Calculated properties

ZrSnO4 (No. 65), at 2 GPa by DFT-r2SCAN (remark: without LO-TO splitting) -> top optical phonon 776 cm-1
GeBi2Te4 (No. 166) by GFN1-xTB (tight binding) (remark: without LO-TO splitting) -> top optical phonon 181 cm-1; vs experiment: highest zone-centre phonon 159.8 cm⁻¹ (single crystal, 4 K, Raman scattering)
Ta4Au (No. 69), -2% biaxial strain in the (010) plane by PET-OMAD-S (machine-learned potential) (remark: without LO-TO splitting) -> top optical phonon 171 cm-1
Ba2Tl2O5 (Ima2), -2.4% biaxial strain in the (001) plane by PET-MAD-S 1.6 (machine-learned potential) (remark: without LO-TO splitting) -> top optical phonon 627 cm-1
Mg3Nb2O8 (C2/m) by DFT-r2SCAN (remark: without LO-TO splitting) -> top optical phonon 853 cm-1
Ga2PbBr6 (No. 146), -4.5% biaxial strain in the (0001) plane by r2SCAN+D3(BJ) (remark: without LO-TO splitting) -> top optical phonon 314 cm-1
In4TeSeS2 (No. 160) by HSE06+D3(BJ) (remark: without LO-TO splitting) -> top optical phonon 273 cm-1
SrCaLi (P4/nmm) by PET-MAD-S 1.6 (machine-learned potential) (remark: without LO-TO splitting) -> top optical phonon 247 cm-1
In3Ga2AsBi4 (No. 44) by DFT-r2SCAN (remark: without LO-TO splitting) -> top optical phonon 193 cm-1
Rb2CsKAg4Se4 (No. 12) by DFT-HSE06 (remark: without LO-TO splitting) -> top optical phonon 169 cm-1
MgPdCuSi (No. 216) by GAM (remark: without LO-TO splitting) -> top optical phonon 333 cm-1
Hf2TiAlC4 (No. 47) by PET-OMAD-S (machine-learned potential) (remark: without LO-TO splitting) -> top optical phonon 734 cm-1
ordered In0.25Ga0.75Sb (No. 115) by PET-MAD-S 1.6 (machine-learned potential) (remark: without LO-TO splitting) -> top optical phonon 217 cm-1
AlSBr (No. 31), on the lattice of GaSBr by MACE-MPA-0+D3(BJ) (machine-learned potential) (remark: without LO-TO splitting) -> top optical phonon 465 cm-1
B5P4Sb (No. 44) by GFN1-xTB (tight binding) (remark: without LO-TO splitting) -> top optical phonon 771 cm-1
Ti4Nb7Mo (No. 139) by DFT-r2SCAN (remark: without LO-TO splitting) -> top optical phonon 221 cm-1
Ca2Pd (I4/mcm) by PET-OMat-S (machine-learned potential) (remark: without LO-TO splitting) -> top optical phonon 192 cm-1
Cd2Zn2S3Te (R3m) by SevenNet-l3i5 (machine-learned potential) (remark: without LO-TO splitting) -> top optical phonon 309 cm-1
VRuCo2 (No. 123) by HSE12s (remark: without LO-TO splitting) -> top optical phonon 294 cm-1
Ba2Zn2Al (No. 71), on the lattice of Sr2Zn2Al by PET-MAD-S 1.6 (machine-learned potential) (remark: without LO-TO splitting) -> top optical phonon 300 cm-1
Pd3Cu2Ge (No. 65), -1% uniaxial strain along [010] by DFT-HSE06 (remark: without LO-TO splitting) -> top optical phonon 213 cm-1
HfZr2C3 (No. 156), +1.6% biaxial strain in the (0001) plane, other dimensions held by DFT-r2SCAN (remark: without LO-TO splitting) -> top optical phonon 654 cm-1
SrPtSn2Si (No. 107) by DFT-r2SCAN (remark: without LO-TO splitting) -> top optical phonon 357 cm-1
LuCo4Au (No. 216) by MACE-MPA-0 (machine-learned potential) (remark: without LO-TO splitting) -> top optical phonon 213 cm-1
Mg2ZrAu4Ge (No. 123) by DFT-PBEsol (remark: without LO-TO splitting) -> top optical phonon 269 cm-1
RbKZnO2 (I4mm) by DFT-PBEsol (remark: without LO-TO splitting) -> top optical phonon 763 cm-1
TiZrSnC (No. 187) by DFT-PBEsol (remark: without LO-TO splitting) -> top optical phonon 590 cm-1
CuInSiS4 (I-4) by DFT-PBEsol (remark: without LO-TO splitting) -> top optical phonon 515 cm-1
Rh2O3(II)-type Ga2O3, +2% uniaxial strain along [001] by DFT-r2SCAN (remark: without LO-TO splitting) -> top optical phonon 713 cm-1; vs experiment: Ga2O3 (C2/m): highest zone-centre phonon 767 cm⁻¹ (at room temperature, by Raman scattering, on a single crystal)
AgSbF4 (No. 123) by DFT-PBEsol (remark: without LO-TO splitting) -> top optical phonon 366 cm-1
InGa4P4Sb (No. 160) by PET-MAD-S 1.6 (machine-learned potential) (remark: without LO-TO splitting) -> top optical phonon 381 cm-1
FeRh2In (No. 123), at 9 GPa by DFT-PBEsol (remark: without LO-TO splitting) -> top optical phonon 243 cm-1